With PBE+U, we obtain for AgCo₂AsO₄ (Pmn2₁) a cell volume per atom of 14.4 Å³/atom.
With PET-OMAD-S (machine-learned potential), we obtain for zirconium(IV) selenide (ZrSe₂) (P4₂/nmc) a cell volume per atom of 23.3 Å³/atom.
With vdW-DF-cx, we obtain for 1T-titanium(IV) selenide (P3̄m1) (-0.5% equibiaxial strain in (0001)) a cell volume per atom of 21.5 Å³/atom. As measured, unstrained TiSe2 (P-3m1) has a volume of 21.80 Å³/atom (diffraction).
With DFT (PBEsol), we obtain for Ni5AgSn2 (Amm2) (at 5 GPa) a cell volume per atom of 13.0 Å³/atom.
With DFT (PBEsol), we obtain for TiBiFe2O6 (R3) a cell volume per atom of 11.3 Å³/atom.
With MACE-MPA-0 (machine-learned potential), we obtain for Cu₃Au₅ (I4/mmm) a cell volume per atom of 16.0 Å³/atom.
Calculations on Zn₃HgSTe₃ (P3m1) with DFT (PBEsol) yield a cell volume per atom of 27.3 Å³/atom.
Calculations on NaYAsBr (R3m) with r2SCAN meta-GGA yield a cell volume per atom of 27.2 Å³/atom.
Calculations on Ga₄Al₄P₇As (P3m1) (ε_[0001] = +0.5%, uniaxial) with GFN1-xTB (tight binding) yield a cell volume per atom of 22.1 Å³/atom.
With rigid-ion Morse (force field), we obtain for Mg₃Mn₄O₇ (Immm) (-1.2% equibiaxial strain in (100)) a cell volume per atom of 10.2 Å³/atom.
Calculations on KLaTi₂O₆ (Pmm2) (ε_[001] = +2.4%, uniaxial) with PET-OMAD-S (machine-learned potential) yield a cell volume per atom of 12.2 Å³/atom.
Calculations on GaZrTaO6 (P42nm) (at 7.5 GPa) with DFT (PBE) yield a cell volume per atom of 11.4 Å³/atom.